Calculated properties

Q: What does rigid-ion Morse (force field) give for MgO3Si (space group C2/m, #12) (+2.4% (001) biaxial strain, out-of-plane dimension fixed)?
A: The E_strain is 11.98 meV/atom and the ⟨σ_∥⟩ (tension positive) is 7.369 GPa.

Task: estimate the rVV10 result for As3I4SbTe4 (space group Cm, #8).
Answer: theoretical bandgap 0.79 eV

Task: estimate the r2SCAN+D3(BJ)-ATM result for Hf3S2Se2Te2 (space group C2/m, #12).
Answer: formation energy -1.46 eV atom⁻¹

Task: estimate the PET-OMat-S (machine-learned potential) result for MoO3 (space group P63, #173) (biaxial ε_∥ = +2.4%, (10-10) plane).
Answer: atomic volume 13.0 A^3/atom
As measured, unstrained MoO3 (Pnma) has a volume of 12.69 Å³/atom (diffraction).

Task: estimate the GGA-PBEsol result for Al4TiGeO10 (space group Amm2).
Answer: formation energy -2.82 eV atom⁻¹

Q: What does PET-MAD-S 1.6 (machine-learned potential) give for Al2PoS4 (space group I4/m, #87)?
A: The G_H is 21.33 GPa, the Hill-averaged Young's modulus is 48.84 GPa, the c11 is 52.02 GPa, the c12 is -9.21 GPa, the c13 is 11.53 GPa and the c33 is 97.06 GPa.

Q: What does r²SCAN give for SrIn2H2 (space group P-3m1)?
A: The atomic volume is 19.7 A^3/atom.

Task: estimate the GFN1-xTB (tight binding) result for Al3As6Ga2In (space group P3m1, #156) (+4.5% (0001) biaxial strain, out-of-plane dimension fixed) (remark: without LO-TO splitting).
Answer: highest optical phonon frequency at Γ 321 cm⁻¹

Task: estimate the r²SCAN result for CHf2N2V (space group Cm, #8).
Answer: electronic density of states near the Fermi level (within about 0.2 eV) 0.647 states/eV per atom, polarization-averaged intraband plasma energy 2.470 eV and mean ρ_0 × λ over crystal directions 15.55 10⁻¹⁶ Ω m²

Task: estimate the GGA-PBEsol result for AsBaF (space group Cmcm, #63) (biaxial ε_∥ = -1%, (001) plane) (remark: without LO-TO splitting).
Answer: highest optical phonon frequency at Γ 253 cm⁻¹

Q: What does MACE-MPA-0 (machine-learned potential) give for Ag2Ca (space group Imma, #74) (biaxial ε_∥ = -1.5%, (010) plane)?
A: The E_strain is 3.434 meV/atom and the ⟨σ_∥⟩ (tension positive) is -1.569 GPa.

Task: estimate the WC result for GaLaPd2 (space group R-3m, #166).
Answer: electronic density of states near the Fermi level (within about 0.2 eV) 0.538 states/eV per atom and ⟨v_F⟩ 5.443 10⁵ m/s

Task: estimate the HSE result for LiAg2SbS4 (space group I-4) (+1% uniaxial strain along [110]) (remark: without LO-TO splitting).
Answer: highest optical phonon frequency at Γ 366 cm⁻¹

Q: What does OFR2 give for Ga3LaRu2 (space group P6/mmm, #191)?
A: The formation energy is -0.43 eV atom⁻¹.

Task: estimate the RPA@r2SCAN result for CrB2 (space group R-3m).
Answer: formation energy -0.37 eV atom⁻¹
Experimentally, CrB2 (P6/mmm) has a formation enthalpy of -119 kJ/mol (at 298 K, by solute-solvent drop calorimetry).

Q: What does GGA-PBEsol give for AuCdCs2I (space group P4/nmm, #129) (6 GPa)?
A: The atomic volume is 31.2 A^3/atom.